xenotime terbium(III) phosphate by HSE06+D3 => enthalpy of formation -3.26 eV/atom [experiment: formation enthalpy = -1969 kJ/mol (powder, 298.15 K, oxide-melt solution calorimetry)]
orthorhombic magnesium ferrite (MgFe2O4) [Imma] by vdW-DF2 => magnetic moment per atom 0.01 μB per atom [experiment: MgFe2O4 (spinel, Fd-3m): saturation moment per atom = 0.157 μB (extrapolated to 0 K)]
diopside (CaMgSi2O6) [C2/c] by HSEsol => enthalpy of formation -3.13 eV/atom [experiment: formation enthalpy = -3206.2 kJ/mol (diopside, 298 K)]
Nb3Ir [Pm-3n] by revTPSS => magnetic moment per atom 0.00 μB per atom
orthorhombic ytterbium dichloride (YbCl2) [Pbca] by RPBE => volume 27.9 Å³/atom [experiment: volume = 25.61 Å³/atom (diffraction)]
rock salt cadmium monoxide by BLYP => unit-cell parameter a 4.833 angstrom [experiment: a = 4.69 Å (sodium chloride structure, 298 K)]
Fe3Al2Si3O12 garnet by r²SCAN => volume 9.6 Å³/atom [experiment: volume = 9.57 Å³/atom (293 K, diffraction)]
CdI2-type cobaltous iodide by r²SCAN+D4 => Co spin moment 2.50 Bohr magnetons
monoclinic Ba2GaSe4 [P21/c] by PBE => calculated direct band gap 1.09 eV [experiment: band gap = 1.63 eV (UV/vis/NIR diffuse reflectance)]
rhombohedral PdCrO2 [R-3m] by B3LYP => bulk modulus K 178 GPa
hexagonal Sc5Ge3 [P63/mcm] by RPBE => enthalpy of formation -0.81 eV/atom
cubic cadmium(II) selenide [F-43m] by revTPSS => enthalpy of formation -0.56 eV/atom [experiment: CdSe (P63mc): formation enthalpy = -32.6 kcal/mol (300 K)]
β-iron(II) sulphate by HSEsol => enthalpy of formation -1.63 eV/atom [experiment: FeSO4 (phase not stated): formation enthalpy = -928.4 kJ/mol (298 K)]
Fe2P-type Pt2Ge by rVV10 => volume 16.4 Å³/atom
tetragonal barium tungsten oxide, on the r2SCAN structure by r²SCAN with independent particles and HSE06's gap, at long wavelengths => n 1.88, birefringence Δn 0.0206 [experiment: refractive index = 1.84 (tetragonal, at 1064 nm)]
B2 YMg by revPBE => shear modulus (isotropic average) 21.2 GPa, isotropic modulus of elasticity E 54.1 GPa, ν_iso 0.277, elastic stiffness constant C11 52.1 GPa, elastic stiffness constant C12 34.5 GPa, elastic stiffness constant C13 34.5 GPa [experiment: shear modulus = 26.8 GPa (Voigt average from measured stiffnesses), C11 = 53.3 GPa, C12 = 36.4 GPa]
CdCl2-type NiI2 [R-3m] by revPBE+D3 (remark: D3 may have made this false; of the electrons alone, at long wavelengths) => n 3.69, birefringence Δn 0.236
orthorhombic silver(I) iodate (AgIO3) [Pca21] by BEEF-vdW (remark: it relaxed far from the starting structure) => volume 17.5 Å³/atom [experiment: volume = 15.94 Å³/atom (diffraction)]
tetragonal zirconium silicon sulfide (ZrSiS) [P4/nmm] by B3LYP (remark: without LO-TO splitting) => highest-frequency Γ mode without LO–TO splitting 336 cm-1 [experiment: highest zone-centre phonon = 347 cm⁻¹ (tetragonal PbFCl-type, single crystal, 300 K, Raman spectroscopy)]
cubic diamond (carbon) by HSEsol => elastic stiffness constant C33 1150 GPa, elastic stiffness constant C44 618 GPa, elastic stiffness constant C66 618 GPa [experiment: C44 = 576 GPa (diamond, 300 K)]
LiCaAlF6 [P-31c] by PBE => enthalpy of formation -3.57 eV/atom
spinel MnCr2S4 [Fd-3m] by rev-vdW-DF2 => enthalpy of formation -0.76 eV/atom
AlH3 [R-3c], on the r2SCAN structure by diffusion Monte Carlo => cohesive energy (Ec) 2.73 eV/atom [experiment: cohesive energy = 2.67 eV per atom]
cubic GdRh2 [Fd-3m] by RPBE => magnetic moment per atom 2.34 μB per atom [experiment: saturation moment per atom = 2.27 μB (cubic Laves)]
Li3NiCoMnO6 [C2] by PBE (remark: without LO-TO splitting) => highest-frequency Γ mode without LO–TO splitting 564 cm-1
rock salt sodium bromide by r²SCANh => shear modulus (isotropic average) 13.5 GPa, isotropic modulus of elasticity E 33.6 GPa, ν_iso 0.246, elastic stiffness constant C11 46.7 GPa, elastic stiffness constant C12 9.7 GPa, elastic stiffness constant C13 9.7 GPa [experiment: shear modulus = 11.6 GPa, Young's modulus = 29.26 GPa (NaCl structure, polycrystal, 298 K, Voigt-Reuss-Hill average of single-crystal constants, from single-crystal elastic constants), Poisson's ratio = 0.264 (rock salt, 295 K, Hill average of single-crystal elastic constants, ultrasonic pulse), C11 = 48 GPa (4.2 K), C12 = 9.7 GPa (rock-salt, single crystal, 293 K)]
cubic rubidium calcium trifluoride by BEEF-vdW => volume 19.0 Å³/atom [experiment: volume = 17.56 Å³/atom (diffraction)]
rhombohedral chromium sesquioxide (Cr2O3) [R-3c] by BLYP => unit-cell parameter a 5.002 angstrom, c-axis length 13.911 angstrom [experiment: a = 4.96, c = 13.59 Å (corundum)]
cubic Fe2MnSi [Fm-3m] by PBEsol => unit-cell parameter a 5.523 angstrom [experiment: a = 5.663 Å (L21, 298 K)]
hexagonal lanthanum tribromide by B3LYP => enthalpy of formation -2.27 eV/atom [experiment: formation enthalpy = -218.7 kcal/mol]
Pt2Al3 [P-3m1] by PBEsol => c-axis length 5.184 angstrom [experiment: a = 4.207, c = 5.173 Å (Ni2Al3 type, powder XRD with LaB6 standard)]
rock salt silver monochloride by B3LYP => unit-cell parameter a 5.718 angstrom [experiment: a = 5.55 Å (cubic)]